Simulation summary

According to optB88-vdW, CaCuP in P63/mmc ((0001) biaxial strain, ε = -0.5%) has a theoretical bandgap energy of 0.00 eV. In experiments on CaCuP (hexagonal, planar Cu-P sheets, P63/mmc), the band gap is 0.9 eV (film, optical transmission and reflection).
At the optB88-vdW level, Mg3Pb5S7Se in R3m ((0001) biaxial strain, ε = +0.8%) shows a theoretical bandgap energy of 0.31 eV.
According to PBEsol, ordered Mg0.4Zn0.6O in Cm (under +3% shear between [010] and [001]) has a theoretical bandgap energy of 1.48 eV. Experimentally, Mg0.4Zn0.6O (alloy, wurtzite, P63mc) has an optical gap of 4.35 eV (film, 298 K, approximate, excitonic absorption edge, barrier layers, optical transmittance).
According to optB88-vdW, In2CdSnO4 in P4mm has a theoretical bandgap energy of 0.16 eV.
According to LDA, η2-AlCu in C2/m ((001) biaxial strain, ε = -1.2%) has a theoretical bandgap energy of 0.00 eV. Experimentally, unstrained AlCu (C2/m) has a band gap of 0 eV (metallic, no gap).
According to HSE06@PBE, ordered Cd0.5Zn0.5S0.5Se0.5 in P3m1 (1 GPa) has a theoretical bandgap energy of 1.57 eV. Experimentally, Cd0.5Zn0.5S0.5Se0.5 (wurtzite, P63mc) has a band gap of 2.45 eV (film, 300 K, optical transmission).
At the PBEsol level, Mo4AlC3 in P63/mmc (uniaxial strain ∥ [11-20]: -3%) shows a theoretical bandgap energy of 0.00 eV.
According to PBE, w-boron nitride (+1.5% biaxial strain parallel to (0001), zero out-of-plane strain) has a theoretical bandgap energy of 5.32 eV. In the lab, unstrained BN (hexagonal (α-BN), P63/mmc) shows a band gap of 6.0 eV (approximate).
According to PBEsol, YSn3 in Fm-3m (at 3 GPa) has a theoretical bandgap energy of 0.00 eV.
At the PBE0 level, YScAlN3 in Amm2 shows a theoretical bandgap energy of 2.23 eV.
According to PBE, RbK5I6 in C2/m has a theoretical bandgap energy of 4.01 eV.
At the PBE level, ScGeSbTe4 in F222 (F222 atomic arrangement) shows a theoretical bandgap energy of 0.00 eV.
According to HSE06@PBE, zinc-blende tin carbide (uniaxial strain ∥ [110]: -1.6%) has a theoretical bandgap energy of 1.51 eV.
According to r2SCAN, Li2AuGe in F-43m (in the Li2AuSn lattice) has a theoretical bandgap energy of 0.00 eV.
According to HSE06@PBE, NaIO2F2 in Cmcm has a theoretical bandgap energy of 5.70 eV.
According to HSE06@PBE, PbSbS2Br in C2/m (uniaxial strain ∥ [100]: -1%) has a theoretical bandgap energy of 1.80 eV.
At the PBE level, Si4Ge5C in R3m shows a theoretical bandgap energy of 0.00 eV.
According to PBEsol, PtSn2 in I4/mmm (in the PtBi2 lattice) has a theoretical bandgap energy of 0.00 eV.
At the vdW-DF-cx level, CaC2-type barium peroxide ((110) biaxial strain, ε = -1%) shows a theoretical bandgap energy of 2.28 eV.
At the HSEsol level, an isolated sheet of ordered Mo0.5W0.5S2 shows a theoretical bandgap energy of 2.28 eV.
According to LDA, W3MoO12 in P4 (-1.5% biaxial strain in the (001) plane) has a theoretical bandgap energy of 0.77 eV.
According to PBE, trirutile lithium hexafluorotitanate ((001) biaxial strain, ε = -3%) has a theoretical bandgap energy of 4.59 eV.
At the LDA level, GaAl6P7 in Cm ((010) biaxial strain, ε = -3%) shows a theoretical bandgap energy of 0.99 eV.
At the PBEsol level, Nb4AlTe8 in F-43m shows a theoretical bandgap energy of 0.00 eV.
According to optB88-vdW, ordered SbTeCl0.5I0.5 in P3m1 has a theoretical bandgap energy of 0.63 eV.
According to PBEsol, AuCuSnBi in Pmm2 has a theoretical bandgap energy of 0.00 eV.
According to PBE0, In5P2As3 in Imm2 has a theoretical bandgap energy of 1.25 eV. Experiment gives In5P2As3 (alloy, F-43m) a band gap of 0.79 eV (film, 77 K, photoluminescence).
At the GLLB-SC level, an isolated sheet of ordered W0.25Mo0.75O3 shows a theoretical bandgap energy of 2.89 eV.
At the GFN1-xTB (tight binding) level, ordered Ge0.125Si0.875 in R3m shows a theoretical bandgap energy of 0.48 eV.
At the r2SCAN level, SnO2 (stannic oxide) in Cc shows a theoretical bandgap energy of 2.58 eV. Experiment gives SnO2 (P42/mnm) a band gap of 3.6 eV (300 K, optical).
At the LDA level, Cu2O3 (dicopper trioxide) in Pn-3m shows a theoretical bandgap energy of 0.00 eV.
According to HSE06, Pb3Ti2SiO9 in P4/mmm has a theoretical bandgap energy of 2.26 eV.